DFT results

According to MS2, AuCu3-type In3Yb has a sound velocity, longitudinal of 3.36 km s⁻¹, a v_T of 1.95 km s⁻¹ and a Debye characteristic temperature of 224 K.

According to vdW-DF-cx, Ti2GeC MAX phase (P6_3/mmc) has a sound velocity, longitudinal of 7.46 km s⁻¹, a v_T of 4.46 km s⁻¹ and a Debye characteristic temperature of 623 K. When Ti2GeC (P63/mmc) is measured, the Debye temperature is 728 K (211 MAX phase, from elastic constants).

According to DFT (LDA), chalcopyrite CdGeAs2 has a sound velocity, longitudinal of 4.32 km s⁻¹, a v_T of 2.33 km s⁻¹ and a Debye characteristic temperature of 265 K. Measurements on CdGeAs2 (I-42d) find a longitudinal speed of sound of 3.78 km/s and a Debye temperature of 240.9 K (chalcopyrite, calorimetric, extrapolated to 0 K).

According to rev-vdW-DF2, rock-salt CdO has a sound velocity, longitudinal of 4.99 km s⁻¹, a v_T of 2.44 km s⁻¹ and a Debye characteristic temperature of 346 K. Experimentally, CdO (Fm-3m) has a Debye temperature of 255 K (NaCl type, 298 K, diffraction, X-ray Debye-Waller factors).

At the DFT-PBE level, alpha-SnS (Pnma) shows a sound velocity, longitudinal of 3.06 km s⁻¹, a v_T of 1.83 km s⁻¹ and a Debye characteristic temperature of 200 K. Experiment gives it a longitudinal speed of sound of 3715 m/s (ultrasonic pulse echo), a transverse speed of sound of 1701 m/s (ultrasonic pulse echo) and a Debye temperature of 190 K (effective lattice temperature seen by Sn, high-temperature region, 119Sn Mössbauer recoil-free fraction).

At the vdW-DF-cx level, filled skutterudite Fe4CaSb12 shows a sound velocity, longitudinal of 4.59 km s⁻¹, a v_T of 2.60 km s⁻¹ and a Debye characteristic temperature of 303 K.

According to AM05, L10 FePt (P4/mmm) has a sound velocity, longitudinal of 4.95 km s⁻¹, a v_T of 2.74 km s⁻¹ and a Debye characteristic temperature of 380 K. When FePt (L1_0, P4/mmm) is measured, the Debye temperature is 340 K (correlated Debye model).

At the optB86b-vdW level, β-GaS shows a sound velocity, longitudinal of 4.04 km s⁻¹, a v_T of 2.37 km s⁻¹ and a Debye characteristic temperature of 258 K. When it is measured, the Debye temperature is 215 K (hexagonal).

According to RPBE, rock-salt LiF has a sound velocity, longitudinal of 6.77 km s⁻¹, a v_T of 4.01 km s⁻¹ and a Debye characteristic temperature of 625 K. Experiment gives LiF (Fm-3m) a longitudinal speed of sound of 7.32 km/s, a transverse speed of sound of 4.308 km/s (rock salt, 298 K, adiabatic, Hill average from single-crystal constants, ultrasonic pulse) and a Debye temperature of 732 K (calorimetric, low-temperature specific heat).

According to MS2, Mg3Cd (P63/mmc) has a sound velocity, longitudinal of 4.55 km s⁻¹, a v_T of 2.50 km s⁻¹ and a Debye characteristic temperature of 299 K. In the lab, it shows a Debye temperature of 290 K.

According to optB88-vdW, BaSn5 (P6/mmm) has a sound velocity, longitudinal of 2.94 km s⁻¹, a v_T of 1.51 km s⁻¹ and a Debye characteristic temperature of 157 K. As measured, BaSn5 (P6/mmm) has a Debye temperature of 182 K (roughly, from the low-temperature heat capacity, on a single crystal).

According to BEEF-vdW, B6P (R-3m) has a sound velocity, longitudinal of 13.3 km s⁻¹, a v_T of 8.65 km s⁻¹ and a Debye characteristic temperature of 1368 K. Experiment gives B6P (R-3m) a Debye temperature of 1160 K (boron carbide type, from elastic constants, sound velocities).

According to AM05, A15 IrV3 has a sound velocity, longitudinal of 6.34 km s⁻¹, a v_T of 3.50 km s⁻¹ and a Debye characteristic temperature of 489 K. Measurements on it find a Debye temperature of 445 K (calorimetric, specific heat).

According to rev-vdW-DF2, rutile-type NiF2 has a sound velocity, longitudinal of 5.91 km s⁻¹, a v_T of 2.81 km s⁻¹ and a Debye characteristic temperature of 409 K. Measurements on it find a longitudinal speed of sound of 6.147 km/s (rutile, 300 K, isotropic Hill average from single-crystal elastic constants, ultrasonic pulse), a transverse speed of sound of 3.088 km/s (rutile, 300 K, isotropic Hill average from single-crystal elastic constants, ultrasonic pulse) and a Debye temperature of 461.9 K (rutile, 300 K, from elastic constants, from Hill average sound velocities at room temperature, ultrasonic pulse).

According to LAK, Mn2BaAs2 (I4/mmm) has a sound velocity, longitudinal of 3.91 km s⁻¹, a v_T of 2.22 km s⁻¹ and a Debye characteristic temperature of 247 K. As measured, it has a Debye temperature of 246 K (tetragonal ThCr2Si2-type, calorimetric, low-temperature heat capacity).

According to BEEF-vdW, rock-salt RbCl has a sound velocity, longitudinal of 3.06 km s⁻¹, a v_T of 1.72 km s⁻¹ and a Debye characteristic temperature of 164 K. In experiments on RbCl (Fm-3m), the longitudinal speed of sound is 3.094 km/s (rock salt, 300 K, Hill average from single-crystal stiffnesses, ultrasonic pulse), the transverse speed of sound is 1.65 km/s (298 K) and the Debye temperature is 168 K (rocksalt, calorimetric, low-temperature limit).

At the vdW-DF-cx level, trogtalite (CoSe2) shows a sound velocity, longitudinal of 5.32 km s⁻¹, a v_T of 3.17 km s⁻¹ and a Debye characteristic temperature of 413 K. Experimentally, CoSe2 (Pa-3) has a Debye temperature of 345 K (calorimetric, low-temperature specific heat).

At the LAK level, rubidium-intercalated graphite (RbC8) shows a sound velocity, longitudinal of 9.05 km s⁻¹, a v_T of 5.49 km s⁻¹ and a Debye characteristic temperature of 356 K. Experiment gives it a Debye temperature of 361.9 K (calorimetric, low-temperature calorimetry).

According to vdW-DF-cx, B20 GaPd has a sound velocity, longitudinal of 4.77 km s⁻¹, a v_T of 2.40 km s⁻¹ and a Debye characteristic temperature of 327 K.

At the rev-vdW-DF2 level, YAuGe (P63mc) shows a sound velocity, longitudinal of 4.05 km s⁻¹, a v_T of 2.15 km s⁻¹ and a Debye characteristic temperature of 259 K. When it is measured, the Debye temperature is 289 K (calorimetric, T^3 term of the low-temperature specific heat).

According to revTPSS, alpha-Ta has a sound velocity, longitudinal of 4.24 km s⁻¹, a v_T of 2.06 km s⁻¹ and a Debye characteristic temperature of 263 K. Measurements on it find a longitudinal speed of sound of 4.1 km/s (polycrystal, 293 K), a transverse speed of sound of 2036 m/s (293 K) and a Debye temperature of 245 K (bcc, 298 K).

At the DFT (r2SCAN) level, AlNb2C MAX phase shows a sound velocity, longitudinal of 7.34 km s⁻¹, a v_T of 4.32 km s⁻¹ and a Debye characteristic temperature of 582 K. In the lab, it shows a longitudinal speed of sound of 7.12 km/s (by ultrasonic pulse echo, on a polycrystal), a transverse speed of sound of 4.306 km/s (polycrystal, ultrasonic speeds of sound) and a Debye temperature of 577 K (polycrystal, from elastic constants, ultrasonic speeds of sound).

According to DFT-PBE, Ga4Mn (Im-3m) has a sound velocity, longitudinal of 5.26 km s⁻¹, a v_T of 3.18 km s⁻¹ and a Debye characteristic temperature of 403 K. When it is measured, the Debye temperature is 389 K (cubic PtHg4 type, calorimetric, relaxation calorimetry).

At the rVV10 level, Pd3Li2B (P4_332) shows a sound velocity, longitudinal of 4.66 km s⁻¹, a v_T of 2.02 km s⁻¹ and a Debye characteristic temperature of 281 K. Experimentally, Pd3Li2B (P4332) has a Debye temperature of 221 K (cubic P4_332, calorimetric).

At the r2SCAN+D4 level, corundum-type V2O3 shows a sound velocity, longitudinal of 8.04 km s⁻¹, a v_T of 4.27 km s⁻¹ and a Debye characteristic temperature of 660 K. Measurements on it find a longitudinal speed of sound of 7.517 km/s (α-Al2O3 type (trigonal), single crystal, 273 K, Hill average, ultrasonic pulse), a transverse speed of sound of 4.058 km/s (α-Al2O3 type (trigonal), single crystal, 273 K, Hill average, ultrasonic pulse) and a Debye temperature of 625.2 K (α-Al2O3 type (trigonal), single crystal, 298 K, from elastic constants, from Hill average moduli, ultrasonic pulse).

According to revPBE+D3, cubic CdS (F-43m) has a sound velocity, longitudinal of 4.00 km s⁻¹, a v_T of 1.70 km s⁻¹ and a Debye characteristic temperature of 193 K. Experimentally, CdS (hexagonal, class 6mm, P63mc) has a transverse speed of sound of 1800 m/s (piezoelectrically stiffened shear mode v4D). Experimentally, CdS (wurtzite, P63mc) has a longitudinal speed of sound of 4.24 km/s and a Debye temperature of 219 K (0 K).

According to revPBE+D3, CoLaGe3 (I4mm) has a sound velocity, longitudinal of 4.99 km s⁻¹, a v_T of 2.86 km s⁻¹ and a Debye characteristic temperature of 361 K.

At the BLYP level, NiLuSi3 (Cmmm) shows a sound velocity, longitudinal of 5.56 km s⁻¹, a v_T of 3.24 km s⁻¹ and a Debye characteristic temperature of 417 K.

According to LAK, V2NaO4 (C2/c) has a sound velocity, longitudinal of 6.39 km s⁻¹, a v_T of 3.69 km s⁻¹ and a Debye characteristic temperature of 490 K.

According to RPBE, Ti2LiO4 spinel has a sound velocity, longitudinal of 7.71 km s⁻¹, a v_T of 4.32 km s⁻¹ and a Debye characteristic temperature of 639 K. Measurements on Ti2LiO4 (Fd-3m) find a Debye temperature of 700 K (normal spinel, ceramic, 0 K, calorimetric, heat-pulse calorimetry).

According to r2SCAN+rVV10, rock-salt AgCl (Fm-3m) has a sound velocity, longitudinal of 3.42 km s⁻¹, a v_T of 1.22 km s⁻¹ and a Debye characteristic temperature of 143 K. Experimentally, it has a longitudinal speed of sound of 3.114 km/s (rock salt, 295 K, Hill average of single-crystal elastic constants, ultrasonic pulse), a transverse speed of sound of 1.206 km/s (rock salt, 300 K, Hill average of single-crystal constants, ultrasonic pulse) and a Debye temperature of 183 K (298 K, calorimetric, fitted to room-temperature data).

At the revPBE level, K4Si23 (Pm-3n) shows a sound velocity, longitudinal of 7.56 km s⁻¹, a v_T of 4.64 km s⁻¹ and a Debye characteristic temperature of 553 K. As measured, K4Si23 (Pm-3n) has a Debye temperature of 577 K (type-I clathrate).